First-principles data

Formula & Space group & experiment & Functional & Magnetization M [μB per atom] \\
\hline
CuAl6(PO4)4(OH)8·4H2O & P-1 & - & r²SCAN+U & 0.0 \\
Cs2CrP3O10 & P21/c & - & r²SCAN+U & 0.0 \\
Ba2CoWO6 & Fm-3m & saturation moment per atom = 0.21 μB (in a saturating field, 1.6 K, pulsed-field magnetization) & r²SCAN+U & 0.0 \\
AlCrMgO₄ spinel & Imma & - & r²SCAN+U & 0.0 \\